First-principles data

At the PET-MAD-S 1.6 (machine-learned potential) level, AuCuSn2 in P-3m1 (-1.5% uniaxial strain along [1-100]) shows a volume per atom of 21 Å^3/atom.
According to r²SCAN, HfTiGe2Si2 in C2, no. 5 (+1.6% uniaxial strain along [001]) has a density of states within about 0.2 eV of the Fermi energy of 0.328 states/eV per atom, a total energy per atom referenced to zero strain of 3.634 meV/atom and a uniaxial normal stress (compression negative) of 4.586 GPa.
At the PET-MAD-S 1.6 (machine-learned potential) level, AgCu2Sb in F-43m (at 6 GPa) (remark: without LO-TO splitting) shows a highest optical phonon frequency at Γ of 148 cm-1.
At the PBE+U level, LiNi6Ag2F18 in P321, no. 150 shows a volume per atom of 12 Å^3/atom.
According to LDA (VWN), Sr2MnPtO6 in P4/mmm, no. 123 (remark: doubtful) has a largest on-site spin moment of 2.697 μB.
At the GGA-PBE level, Mg2CdHgTe4 in Cm, no. 8 (+2% biaxial strain in the (010) plane) shows a volume per atom of 36 Å^3/atom.
At the PET-OMAD-S (machine-learned potential) level, SbPO5 in C2/c, no. 15 (+2.4% shear strain between [010] and [100]) shows a total energy per atom referenced to zero strain of 1.080 meV/atom and a shear component of the stress tensor of 1.126 GPa.
At the SevenNet-0 (machine-learned potential) level, Ga7N2P3As2 in Cm, no. 8 (remark: without LO-TO splitting) shows a highest optical phonon frequency at Γ of 367 cm-1.
According to GGA-PBE, W2MoO9 in P-3m1, no. 164 (+3% biaxial strain in the (0001) plane, other dimensions held) has a calculated direct band gap of 0.443 eV.
According to GGA-PBE, Sb3O7F in Cmmm, no. 65 has a distance from oxygen to the furthest atom in its first coordination sphere of 2.123 Å.
At the MACE-MPA-0 (machine-learned potential) level, Zr3Si3N8 in C2 shows a volume per atom of 12 Å^3/atom.
According to PET-OMat-S (machine-learned potential), Y2O3 in R-3c (-1.6% biaxial strain in the (11-20) plane) has a volume per atom of 14 Å^3/atom. In experiments on unstrained Y2O3 (Ia-3), the volume is 14.90 Å³/atom (295 K, diffraction).
At the GGA-PBEsol level, ordered Si1.5Ge0.5C in Cm, no. 8 shows a volume per atom of 13 Å^3/atom.
According to r²SCAN+D3(BJ), NbReS2Se2 in P-6m2, no. 187 (+1% uniaxial strain along [1-100]) has a calculated band gap of 0.0 eV.
At the GGA-PBE level, LiTlSnSb2 in P-4m2, no. 115 shows a formation energy of -0.1 eV per atom.
According to rev-vdW-DF2, Ge2BiInTe5 in R3m, no. 160 has a density of states within about 0.2 eV of the Fermi energy of 0.255 states/eV per atom.
According to GGA-PBE, Co2ZrSi2 in I4/mmm, no. 139 has a density of states within about 0.2 eV of the Fermi energy of 0.535 states/eV per atom, an orientationally averaged unscreened plasma frequency of 4.292 eV, a free-carrier plasma energy in the ab plane of 3.592 eV, a Drude plasma frequency for light polarized along c of 5.428 eV, a product of resistivity and electron mean free path, averaged over directions of 12.60 10⁻¹⁶ Ω m² and a basal-plane ρλ of 16.64 10⁻¹⁶ Ω m².
At the DFT-LDA level, Ga4Se3S in P3m1 (remark: doubtful: it includes the strain energy of another functional's geometry) shows a formation energy of -0.6 eV per atom.
According to GGA-PBEsol, Se in P3121 has a harmonic average of the effective mass of holes over crystal directions of 0.206 m0, a G_H of 19.70 GPa, a Young's modulus E in the Hill approximation of 48.22 GPa, a single-crystal elastic constant C11 of 37.01 GPa and a single-crystal elastic constant C12 of 10.38 GPa. Experimentally, it has a hole mass of 1.4 m_e (trigonal, density-of-states), a shear modulus of 9 GPa, a Young's modulus of 23.4 GPa (trigonal, isotropic value calculated from elastic data), a C11 of 19.8 GPa (single crystal) and a C12 of 6.6 GPa (at room temperature, on a single crystal).
According to GGA-PBE, CdPbSeTe in P3m1, no. 156 (remark: without LO-TO splitting) has a highest optical phonon frequency at Γ of 157 cm-1.
According to r²SCAN, Ag2Co2Ge2O7 in Ama2 has a net magnetization of 0.0 μ_B/atom.
At the GGA-PBEsol level, ordered W0.5Mo0.5O3 in P21, no. 4 (-1% biaxial strain in the (001) plane) shows a volume per atom of 14 Å^3/atom.
At the DFT-LDA level, MnCoAgSn in F-43m, no. 216 (+1.6% uniaxial strain along [111]) shows a volume per atom of 15 Å^3/atom.
According to PET-OMat-S (machine-learned potential), Sr2HfMnO6 in I4/m has a volume per atom of 13 Å^3/atom.
According to GGA-PBE, wurtzite AlSb in P63mc (-1.5% biaxial strain in the (0001) plane) has a volume per atom of 29 Å^3/atom. Experimentally, unstrained AlSb (F-43m) has a volume of 28.86 Å³/atom (diffraction).
According to r²SCAN, Hf3CN2 in P2/m (+2% biaxial strain in the (100) plane) has a density of states within about 0.4 eV of the Fermi energy of 0.253 states/eV per atom, a total energy per atom referenced to zero strain of 16.65 meV/atom and a mean biaxial stress (tension positive) of 11.08 GPa.
At the GGA-PBE level, Ga3Al2As3Sb2 in I-4m2, no. 119 (+1.5% uniaxial strain along [110]) shows a cell length a of 4.227 Å, a lattice constant c of 29.48 Å, a mass density of 4.612 g/cc, a nearest-neighbor distance averaged over all atoms of 2.552 Å, a shortest As–neighbor distance in the first coordination shell of 2.526 Å and a distance from arsenic to the furthest atom in its first coordination sphere of 2.531 Å.
According to PET-MAD-S 1.6 (machine-learned potential), BaAlSiH in P3m1 (+1% biaxial strain in the (0001) plane) has a volume per atom of 21 Å^3/atom.
According to PBE+D3(BJ), PbSnPAs in R3m, no. 160 has a harmonic average of the effective mass of holes over crystal directions of 0.412 m0.
According to PET-MAD-S 1.6 (machine-learned potential), LaCu2Sn2 in P4/nmm, no. 129 (+4.5% uniaxial strain along [001]) has a volume per atom of 22 Å^3/atom. Experiment gives unstrained LaCu2Sn2 (P4/nmm) a volume of 20.94 Å³/atom (diffraction).
At the GGA-PBEsol level, Ge2CN4 in Aea2, no. 41 shows a volume per atom of 15 Å^3/atom.
At the PET-MAD-S 1.6 (machine-learned potential) level, fluorite-type CoSi2 in Fm-3m (-2.25% biaxial strain in the (110) plane, other dimensions held) shows a total energy per atom referenced to zero strain of 16.11 meV/atom and a mean biaxial stress (tension positive) of -9.873 GPa.